Simulation summary

TlGa3Al2Sb6 (space group P3m1) | DFT-r2SCAN | average volume per atom 30.4 A^3/atom
Na2AcScSe4 (space group P2/m) | DFT-r2SCAN | average volume per atom 27.0 A^3/atom
tetragonal HfZrMoRh (space group No. 99) | vdW-DF3-opt1 | average volume per atom 17.5 A^3/atom
tetradymite-type Bi₂Te₂Se | GFN1-xTB (tight binding) | average volume per atom 28.4 A^3/atom
rhombohedral K₂LiAs (space group No. 160) | DFT-PBEsol | average volume per atom 29.9 A^3/atom
Ga4PAs2Sb (space group I-4) | DFT-r2SCAN | average volume per atom 23.5 A^3/atom
trigonal Pb₃Ge₂Sn (space group No. 156) | DFT (LDA) (remark: doubtful: it relaxed to a cell whose proportions differ from the given one's by over 8%) | average volume per atom 32.9 A^3/atom
orthorhombic CoSn (space group No. 63) | DFT (LDA) | average volume per atom 16.0 A^3/atom
orthorhombic Cs₂SI₂Cl₂Br₂ (space group No. 69) | PET-MAD-S 1.6 (machine-learned potential) | average volume per atom 35.5 A^3/atom
orthorhombic ordered Ge₀.₇₅Si₀.₂₅O₂ (space group No. 65) | r2SCAN-L | average volume per atom 9.0 A^3/atom
Be2Cd3STe4 (space group R3m) | DFT-HSE06 | average volume per atom 28.2 A^3/atom
LaGe5 (space group Immm), +2.25% biaxial strain in the (100) plane | DFT (LDA) | average volume per atom 20.8 A^3/atom
rhombohedral ordered Sn₀.₂₅Si₀.₇₅ (space group No. 160) | DFT (LDA) | average volume per atom 23.1 A^3/atom
Fe3Ge (space group Fm-3m), +1% biaxial strain in the (110) plane | DFT-PBEsol | average volume per atom 11.3 A^3/atom [measured: unstrained Fe3Ge (P63/mmc): volume = 12.21 Å³/atom (diffraction)]
scheelite-type scandium vanadate, (001) in-plane biaxial strain of +0.75% | r2SCAN+D3(BJ) | average volume per atom 10.4 A^3/atom [measured: unstrained ScVO4 (I41/amd): volume = 11.72 Å³/atom (diffraction)]
orthorhombic Mg₃RhGa₂ (space group No. 71), under uniaxial strain of +1% in the [100] direction | r2SCAN+SOC | average volume per atom 17.9 A^3/atom
tetragonal GaP (gallium phosphide) (space group No. 107) | DFT-HSE06 | average volume per atom 18.0 A^3/atom [measured: GaP (F-43m): volume = 20.24 Å³/atom (diffraction)]
orthorhombic RuFeO₃ (space group No. 38) | DFT-r2SCAN (remark: not the ground state; doubtful) | average volume per atom 12.1 A^3/atom
rhombohedral ordered In₀.₄Ga₀.₂Al₀.₄Sb (space group No. 160), at 2 GPa | GAM | average volume per atom 32.3 A^3/atom
orthorhombic MgAlGaO₄ (space group No. 74) | PET-OMAD-S (machine-learned potential) | average volume per atom 9.7 A^3/atom
tetragonal IrCu₈ (space group No. 139) | DFT-r2SCAN | average volume per atom 11.8 A^3/atom
rock-salt SrO (space group Fm-3m) | sX-LDA (remark: doubtful: the cell isn't fully relaxed) | average volume per atom 16.2 A^3/atom [measured: volume = 17.19 Å³/atom (298 K, diffraction)]
tetragonal Ta₃In (space group No. 123), (100) in-plane biaxial strain of -1.2% | DFT-r2SCAN | average volume per atom 18.5 A^3/atom
rhombohedral ordered PbGeS₀.₅Te₁.₅ (space group No. 160) | DFT-HSE06 | average volume per atom 29.3 A^3/atom